DFT results

Formula; Space group; Theory; Result; observed
BaPF; No. 11; r²SCAN; magnetic moment per atom 0.00 Bohr magnetons per atom; -
Sc2Si5Sb3; No. 11; r2SCAN+rVV10; "volumetric mass density 4.19 g/cm^3; energy above the lowest-energy combination of other phases 98 meV atom⁻¹; cohesive energy Ec 4.44 eV atom⁻¹; N(EF) 0.09 per eV per atom"; -
PNO4; No. 4; r2SCAN+rVV10; ΔEf -1.26 eV atom⁻¹; -
Cu2Ge2MoTe5; No. 13; r2SCAN+rVV10; volume per atom 26.4 Å³/atom; -
GeTe; R-3m; r2SCAN+rVV10; bulk modulus B0 28 GPa; GeTe (R3m): bulk modulus = 36.7 GPa (resonant ultrasound spectroscopy at room temperature)
Sr2Ge; Fm-3m; r²SCAN; magnetic moment per atom 0.00 Bohr magnetons per atom; -
Al8BeCu23; No. 225; r²SCAN; bulk modulus B0 151 GPa; -
Sb2Te3; No. 164; G₀W₀@HSE06 with spin-orbit coupling; "signed inversion gap at the G0W0 level (negative when bands are inverted) 0.10 eV; G0W0 class margin 0.10 eV"; -